Computed values

compound & space group & method & net spin moment [μB per atom] & experiment \\
\hline
O3RuSr & I4/mcm, no. 140 & DFT-PBE & 0.38 & O3RuSr (orthorhombic distorted perovskite (GdFeO3 type), Pnma): saturation moment per atom = 0.28 μB (high-field magnetization) \\